First-principles data

Formula, Symmetry, System, Method, Remark, Result, measured
Au3 Cd1, Pm-3m, under an applied pressure of 3 GPa, PET-OMAD-S (machine-learned potential), -, minimum optical phonon frequency ω_min at the Γ point (imaginary modes negative) 79.03 cm-1, -
Cd2 Cl7 K3, I4/mmm, -, DFT-r2SCAN, doubtful: it includes the strain energy of another functional's geometry, formation energy -1.78 eV/atom, -
As4 La1 Mg4 Rb1, P2/m, -, DFT-PBE, doubtful: it includes the strain energy of another functional's geometry, formation energy -0.81 eV/atom, -
21R-SiC, R3m, ε_biax = +1.5% in the (11-20) plane, PBE+D3, -, "direction-averaged hole mass m_h (harmonic mean) 0.672 m0; strain energy 7.986 meV atom⁻¹; average in-plane normal stress (+ tensile, − compressive) 7.861 GPa", "unstrained SiC (6H, P63mc): hole mass = 1 m_e (single overall value)"
C1 N3 Zr4, Pm-3m, -, r2SCAN+D3(BJ)-ATM+SOC, -, computed E_g 0.00 eV, -
Sn1 Te1, P-6m2, -, DFT (LDA), -, formation energy -0.15 eV/atom, "Sn1 Te1 (Fm-3m): formation enthalpy = -60.67 kJ/mol (298 K, mass spectrometry of the vapour)"
In1 N2 Sc1, R-3m, ε_biax = -2% in the (0001) plane, DFT-PBE, -, a 3.220 angstrom; unit cell dimension c 15.93 angstrom; ρ 6.539 g/cc; mean nearest-neighbour distance 2.265 angstrom; shortest center-to-vertex distance in the In coordination polyhedron 2.325 angstrom; largest In–ligand distance in the first coordination shell 2.325 angstrom, -
Co2NF, R3m, -, r2SCAN+rVV10, -, density of electronic states g(E) within roughly 0.2 eV on either side of the Fermi level 0.288 states/eV per atom; Fermi-surface average of v_F 3.128 10⁵ m/s; spin polarization near E_F 13.33 %; max. atomic spin moment m_s 2.043 μ_B, -